Calculated properties

HSE06 hybrid DFT predicts that TiSiC2 (P3m1) (at 9 GPa) has a calculated VBM–CBM gap of 1.66 eV.
WC predicts that orthorhombic ordered SnSe$_{0.75}$Te$_{0.25}$ (Cmmm) has a calculated VBM–CBM gap of 0.00 eV.
WC predicts that tetragonal Si$_{5}$Sn (I$\bar{4}$m2) has a calculated VBM–CBM gap of 0.20 eV.
GW (G0W0 from r2SCAN) predicts that tetragonal Al$_{5}$ScN$_{6}$ (P$\bar{4}$m2) (-0.8% biaxial strain in the (110) plane) (remark: doubtful: the step to a band edge, which was taken from another method's bands, may not hold here) has a calculated VBM–CBM gap of 4.06 eV.
HSE06 hybrid DFT predicts that hexagonal LuRbS$_{2}$ (P6$_{3}$/mmc) (on the lattice of RbScS2) has a calculated VBM–CBM gap of 3.06 eV. When LuRbS2 (R-3m) is measured, the band gap is 4.0 eV (doped, band edge in photoluminescence excitation).
PBEsol+SOC predicts that rhombohedral VCoO$_{3}$ (R$\bar{3}$) (remark: doubtful) has a calculated VBM–CBM gap of 0.00 eV.
HSE06 hybrid DFT gives tetragonal ordered Ga$_{0.5}$Al$_{0.5}$N (P4/mmm) (+1.5% uniaxial strain along [100]) a calculated VBM–CBM gap of 2.48 eV.
HISS gives trigonal Al$_{3}$PdFe$_{2}$ (P$\bar{3}$m1) a calculated VBM–CBM gap of 0.00 eV.
HSE06 hybrid DFT gives MgTiIrGa (F-43m) a calculated VBM–CBM gap of 1.69 eV.
DFT (PBEsol) gives orthorhombic Cu$_{2}$GeTe$_{3}$ (Imm2) (-1.5% uniaxial strain along [001]) a calculated VBM–CBM gap of 0.00 eV.
HSE06 hybrid DFT gives tetragonal GaZn$_{2}$Cu$_{4}$Mg (P4/mmm) a calculated VBM–CBM gap of 0.00 eV.
DFT-LDA gives Ga2Se2S3 (C2/m) a calculated VBM–CBM gap of 0.89 eV.
DFT-LDA gives tetragonal Sr$_{2}$GeO$_{4}$ (I4/mmm) a calculated VBM–CBM gap of 2.75 eV.
HSE12 gives monoclinic AlBN$_{2}$ (Cm) (+1% biaxial strain in the (010) plane) a calculated VBM–CBM gap of 3.92 eV.
WC gives triclinic Bi$_{4}$O$_{7}$ (P$\bar{1}$) a calculated VBM–CBM gap of 1.20 eV. Measurements on it find a band gap of 1.89 eV (optical gap quoted from earlier work).
AM05 predicts that orthorhombic TiSc$_{2}$N$_{3}$ (Immm) (on the lattice of Sc2ZrN3) has a calculated VBM–CBM gap of 0.00 eV.
HSE06 hybrid DFT gives tetragonal InWV$_{2}$ (P4/mmm) (on the lattice of Ti2WIn) a calculated VBM–CBM gap of 0.00 eV.
MS-B86bl predicts that tetragonal ordered Cd$_{0.25}$Hg$_{0.5}$Zn$_{0.25}$Te (P$\bar{4}$m2) (remark: doubtful: the gap is so narrow that the bands may be crossed or inverted) has a calculated VBM–CBM gap of 0.04 eV.
r2SCAN meta-GGA gives tetragonal ordered W$_{0.5}$Mo$_{0.5}$Si$_{1.75}$Ge$_{0.25}$ (I4mm) (at 3 GPa) a calculated VBM–CBM gap of 0.00 eV.
MS1 gives GaAlBP3 (P3m1) (at 16 GPa) a calculated VBM–CBM gap of 0.95 eV.
HSE06 hybrid DFT predicts that Al3GaP2As2 (Amm2) has a calculated VBM–CBM gap of 1.94 eV.
vdW-DF-cx gives hexagonal AgBa$_{2}$LiAs$_{2}$ (P$\bar{6}$m2) (on the lattice of LiBa2AgP2) a calculated VBM–CBM gap of 0.48 eV.
HSE06 hybrid DFT predicts that cubic GaCo$_{2}$Ge (Fm$\bar{3}$m) has a calculated VBM–CBM gap of 0.00 eV.
HLE17 predicts that AgCuSc2Se4 (I-42m) (+1.5% uniaxial strain along [001], other dimensions held) has a calculated VBM–CBM gap of 1.66 eV.